Calculated properties

Ti2Ni2Al [P4/mbm], (101) surface, 9.6 Å film by HSE06 hybrid DFT (remark: doubtful: it includes the strain energy of another functional's geometry) => specific surface energy 2.21 J/m^2
NaHF2 (sodium bifluoride) [No. 58], (001) slab, d_slab = 6.9 Å by SCAN+rVV10 => EA 1.28 eV
KPtF6 [R-3], (11-20) surface, 11.2 Å film by N12 => near-Fermi-level density of states (DOS, window half-width ≈ 0.2 eV) 1.467 states/eV per atom
(11-20)-oriented Sr2AsI surface [No. 166], d_slab = 18.2 Å by DFT (PBEsol) => specific surface energy 0.67 J/m^2
Rb2ReBr6 [Fm-3m], (110) surface, 11.1 Å film by r2SCAN meta-GGA (remark: not the ground state) => E_vac − E_VBM 6.10 eV
(110)-oriented GaCoRuV surface [No. 99], d_slab = 6.3 Å by MVS => net magnetic moment μ 0.05 Bohr magnetons per atom
HfGe3Si2N8 [No. 160], neutral point defect V_N (next to 3 Ge and 1 Si), vs. pure elements, 28 atoms/cell by DFT-LDA (remark: doubtful: it includes the strain energy of another functional's geometry) => energy of formation 4.31 eV
AsSeCl, neutral point defect V_As in a sheet, 36-atom supercell by DFT (PBEsol) (remark: doubtful) => vacuum work function 5.63 eV
TaGeSb [P4/nmm], (100) surface, 11.1 Å film by PET-OMAD-S (machine-learned potential) => specific surface energy 1.62 J/m^2
AlGaFe [No. 107], neutral point defect V_Fe, vs. pure elements, 27 atoms/cell by r2SCAN meta-GGA => energy of formation 1.07 eV
Sc2NiAl4Si2 [I4/mmm] by DFT (PBEsol) => formation enthalpy -0.60 eV per atom
La4InTe3 [I4/mmm], (100) surface, 16.0 Å film by r2SCAN meta-GGA => specific surface energy 0.52 J/m^2
Zr2Hf3Ge3 [No. 193], point defect Ta_Zr, site fraction 1/8 by MS-PBEl => near-Fermi-level density of states (DOS, window half-width ≈ 0.4 eV) 0.489 states/eV per atom
IrBaSO [No. 11] by r2SCAN meta-GGA => theoretical density 7.542 g/cm^3, average nearest-neighbour interatomic distance 2.278 Å, unit-cell edge length a 5.419 Å, b 5.484 Å, cell length c 6.180 Å, conventional unit cell angle β 115.1 deg
Al5Ni [No. 164] by r2SCAN meta-GGA => unit-cell edge length a 2.799 Å, cell length c 12.99 Å, theoretical density 3.646 g/cm^3, average nearest-neighbour interatomic distance 2.629 Å, smallest interatomic separation 2.458 Å
Pt2Rh7 [No. 162] by mBEEF => calculated electronic band gap 0.00 eV
Ba3YFe2O9 [P-3m1], neutral Ba vacancy (site 2 of 2), 30-atom cell, from the pure elements by DFT (PBEsol) => energy of formation 7.54 eV
(110)-oriented Zn4Pt5Zr surface [No. 123], d_slab = 8.2 Å by r2SCAN meta-GGA => average nearest-neighbour interatomic distance 2.640 Å, film thickness measured between the outermost atomic centers 7.276 Å, smallest interatomic separation 2.553 Å
(11-20)-oriented TlVF2 surface [No. 166], d_slab = 9.8 Å by r²SCAN+D3(BJ)-ATM => near-Fermi-level density of states (DOS, window half-width ≈ 0.2 eV) 0.175 states/eV per atom, spin polarization near E_F 28.26 %, largest local spin magnetic moment μ_spin 2.430 μB
(10-10)-oriented Zn2CdS2Se surface [No. 186], d_slab = 3.4 Å by HSEsol => E_vac − E_VBM 6.39 eV
Sn4AuPd2 [No. 166], neutral point defect Sn_Au, 28-atom supercell by DFT (PBEsol) => near-Fermi-level density of states (DOS, window half-width ≈ 0.4 eV) 0.351 states/eV per atom
TlCl (thallium chloride) [No. 225] by MACE-MPA-0 (machine-learned potential) => atomic volume 35.0 Å³/atom; vs lab value: TlCl (Pm-3m): volume 29.68 Å³/atom (diffraction)
Mn2CaBaO5 [No. 123], point defect Na_Ca, site fraction 1/4 by r2SCAN meta-GGA (remark: not the ground state) => near-Fermi-level density of states (DOS, window half-width ≈ 0.4 eV) 0.165 states/eV per atom, spin polarization near E_F 99.61 %, total spin moment per cell 31 μB, largest local spin magnetic moment μ_spin 3.350 μB
Ni6ZnGe [P4/mmm] by DFT (PBEsol) => near-Fermi-level density of states (DOS, window half-width ≈ 0.4 eV) 1.051 states/eV per atom, spin polarization near E_F -25.07 %, largest local spin magnetic moment μ_spin 0.252 μB, energy of mixing ΔE_mix (reference states: Ni3Ge and Ni3Zn, both in space group Pm-3m) 3.296 meV/atom